Compound	Symmetry	Case	Functional	Remark	Result	experiment
BN	-	sheet	WC	-	computed smallest direct gap 4.646 eV	-
orthorhombic V₂O₅	Pbam, orthorhombic	-	DFT-PBE	-	computed band gap 1.28 eV	V2O5 (orthorhombic Pmmn): optical gap 2.11 eV (powder, 300 K, UV-vis diffuse reflectance)
tetragonal Ga₂Al₂PAs₃	P4̄m2, tetragonal	biaxially strained by +0.5% in the (001) plane	DFT-PBEsol	without LO-TO splitting	highest zone-center phonon 414 cm⁻¹	-
GaAs	-	biaxially strained by -1.6% in the (001) plane	DFT-PBE	doubtful: the gap is so narrow that the bands may be inverted	electron effective mass 0.02 electron masses	unstrained GaAs (zinc blende, F-43m): electron mass 0.067 m_e (0 K)